PBEsol run on rock salt strontium telluride (space group #225), biaxially strained by +1.5% in the (001) plane finished: density = 4.813 g/cm³, mean distance to the nearest neighbour = 3.295 Å, shortest distance from Sr to its first shell of neighbours = 3.295 Å, longest distance from Sr to its first shell of neighbours = 3.357 Å, strain normal to the (001) plane = -0.359 % [experimental value: unstrained SrTe (rock-salt, Fm-3m): density 4.83 g/cm³]
PBE run on α-GaHO2 finished: density = 4.986 g/cm³, mean distance to the nearest neighbour = 1.407 Å, lattice constant a = 9.948 Å, lattice constant b = 3.015 Å, lattice constant c = 4.562 Å, mean distance from the Ga site to its 6 nearest neighbours = 2.025 Å [experimental value: density 5.23 g/cm³ (orthorhombic, 298 K), a = 9.791, b = 2.973, c = 4.517 Å (293 K, diffraction, on the paper's own axes)]
PBEsol run on GaPNSb (space group P3m1) finished: density = 5.684 g/cm³, mean distance to the nearest neighbour = 2.015 Å, lattice constant a = 3.122 Å, lattice constant c = 8.186 Å, mean distance from the P site to its first shell of neighbours = 1.712 Å
PBE run on SiGe (space group #160) finished: density = 3.815 g/cm³, mean distance to the nearest neighbour = 2.421 Å, lattice constant a = 3.953 Å, lattice constant c = 48.59 Å, mean distance from the Ge site to its 4 nearest neighbours = 2.424 Å
PBEsol run on gallium (space group #63) finished: density = 6.379 g/cm³, mean distance to the nearest neighbour = 2.700 Å, lattice constant a = 2.762 Å, lattice constant c = 3.265 Å, shortest distance from Ga to another atom = 2.700 Å [experimental value: a = 2.9, b = 8.13, c = 3.17 Å (257 K, diffraction, on the paper's own axes); Ga (face-centred orthorhombic, Cmce): density 5.91 g/cm³ (293 K)]
PBE+D3(BJ) run on VSnSe4 (space group #164) finished: density = 6.003 g/cm³, mean distance to the nearest neighbour = 2.613 Å, lattice constant a = 3.650 Å, lattice constant c = 11.64 Å, mean distance from the V site to its 6 nearest neighbours = 2.544 Å
PBEsol run on VMnO4 (space group #65) finished: density = 5.028 g/cm³, mean distance to the nearest neighbour = 1.884 Å, lattice constant a = 6.290 Å, lattice constant b = 6.356 Å, lattice constant c = 2.806 Å, mean distance from the V site to its 6 nearest neighbours = 1.893 Å
PBEsol run on Pb2RuSnO6 (space group #123) finished: density = 9.496 g/cm³, mean distance to the nearest neighbour = 2.147 Å, lattice constant a = 3.961 Å, lattice constant c = 8.139 Å, mean distance from the Ru site to its 6 nearest neighbours = 1.985 Å
PBE run on Hf3CoNi2P3 (space group #38) finished: density = 10.57 g/cm³, mean distance to the nearest neighbour = 2.428 Å, lattice constant a = 3.716 Å, lattice constant b = 10.96 Å, lattice constant c = 6.206 Å, mean distance from the Hf site to its 11 nearest neighbours = 2.768 Å
r2SCAN run on gallium nitride finished: density = 6.079 g/cm³, mean distance to the nearest neighbour = 1.949 Å, lattice constant a = 3.189 Å, lattice constant c = 5.194 Å, mean distance from the Ga site to its 4 nearest neighbours = 1.951 Å [experimental value: density 6.095 g/cm³, a = 3.189, c = 5.186 Å (wurtzite, 298 K)]
PBEsol run on YSc2GaN4 (space group Cm) finished: density = 5.473 g/cm³, mean distance to the nearest neighbour = 2.209 Å, lattice constant a = 20.68 Å, lattice constant b = 3.207 Å, lattice constant c = 5.599 Å, β of the conventional cell = 95.59 °
PBE run on BYNO (space group #123), P4/mmm ordered phase, 67% dissimilar pairs finished: density = 5.906 g/cm³, mean distance to the nearest neighbour = 2.232 Å [experimental value: Ba2YNbO6 (Fm-3m): density 6.11 g/cm³]